Computed values

We ran r²SCAN on BiGaO3 (Cm) and found that its cell volume per atom is 13.0 Å³ per atom.

When Ti16CrAl15 (P4/mmm, #123) is calculated with r²SCAN, the cell volume per atom is 16.1 Å³ per atom.

We ran r2SCAN+rVV10 on Fe2CuAuP2 (P2_1/m, #11) and found that its cell volume per atom is 12.9 Å³ per atom.

When BiPtTiO6 (P312) is calculated with r2SCAN+rVV10, the cell volume per atom is 11.6 Å³ per atom.

When CrHfO5 (Pnna, #52) is calculated with r2SCAN+rVV10, the cell volume per atom is 12.5 Å³ per atom.

We ran r2SCAN+rVV10 on alpha-PbO2-type ZnF2 and found that its cell volume per atom is 11.2 Å³ per atom. Measurements on ZnF2 (P42/mnm) find a volume of 11.56 Å³/atom (293 K, diffraction).

We ran r2SCAN+U+rVV10 on Cu7MgO8 (P-1, #2) and found that its cell volume per atom is 9.8 Å³ per atom.

When MgTiNi2 (Fm-3m, #225) is calculated with r²SCAN, the cell volume per atom is 13.3 Å³ per atom.

When KFeO2 (R3, #146) is calculated with r²SCAN, the cell volume per atom is 18.0 Å³ per atom. Experimentally, KFeO2 (Pbca) has a volume of 15.55 Å³/atom (diffraction).

We ran r²SCAN on Ba2RuO6 (Cm, #8) and found that its cell volume per atom is 14.7 Å³ per atom.

We ran r²SCAN on YIn3O3 (P3, #143) and found that its cell volume per atom is 18.0 Å³ per atom.

We ran r²SCAN on CuGaAl2O5 (C2/m, #12) and found that its cell volume per atom is 10.1 Å³ per atom.

We ran r2SCAN+rVV10 on Cd3SeS2 (Cc, #9) and found that its cell volume per atom is 26.1 Å³ per atom.

When Sc2Ir5AlB2 (Cmmm, #65) is calculated with r²SCAN, the cell volume per atom is 13.6 Å³ per atom.

We ran r²SCAN on SrCr3Ga5 (P-3m1, #164) and found that its cell volume per atom is 18.4 Å³ per atom.

When FeTiO3F (Pc, #7) is calculated with r2SCAN+U, the cell volume per atom is 10.6 Å³ per atom.

When CsLiMgH4 (R3m) is calculated with r²SCAN, the cell volume per atom is 15.0 Å³ per atom.

We ran r²SCAN on MnCrHf4Nb2N6 (P4mm, #99) and found that its cell volume per atom is 11.7 Å³ per atom.

We ran r2SCAN+rVV10 on CuSnP (P3m1, #156) and found that its cell volume per atom is 18.6 Å³ per atom.

We ran r²SCAN on BaHfWO6 (P-1) and found that its cell volume per atom is 15.3 Å³ per atom.

When Bi4O2(SO4)S3 (P-1, #2) is calculated with r2SCAN+rVV10, the cell volume per atom is 18.1 Å³ per atom.

We ran r2SCAN+U on BaCoInO4 (P212121) and found that its cell volume per atom is 14.6 Å³ per atom.

When Sr2AgF7 (I4/mcm, #140) is calculated with r²SCAN, the cell volume per atom is 15.2 Å³ per atom.

We ran r2SCAN+rVV10 on BaGa2GeTe5 (P-1, #2) and found that its cell volume per atom is 33.5 Å³ per atom.

We ran HSE on Na2Cd2ZrO5 (P-1, #2) and found that its cell volume per atom is 12.8 Å³ per atom.

When CoIn2 (P4/mmm, #123) (non-spin-polarized) is calculated with r²SCAN, the cell volume per atom is 19.2 Å³ per atom. In the lab, CoIn2 (Fddd) shows a volume of 18.46 Å³/atom (diffraction).

We ran r²SCAN on SrAgAl (Pmmn, #59) and found that its cell volume per atom is 26.7 Å³ per atom.

We ran r²SCAN on Y2HfSi (P42/n) and found that its cell volume per atom is 24.3 Å³ per atom.

When ScVAsSe2 (P2/m, #10) is calculated with r2SCAN+rVV10, the cell volume per atom is 20.9 Å³ per atom.

When Ti7Mn8Ga (Pm-3m, #221) is calculated with GGA-PBEsol, the cell volume per atom is 12.8 Å³ per atom.

When Fe4SnSe3S2 (C2/c, #15) is calculated with r2SCAN+rVV10, the cell volume per atom is 22.5 Å³ per atom.

We ran r²SCAN on BaNiAlSi2 (P4/nmm, #129) and found that its cell volume per atom is 20.3 Å³ per atom.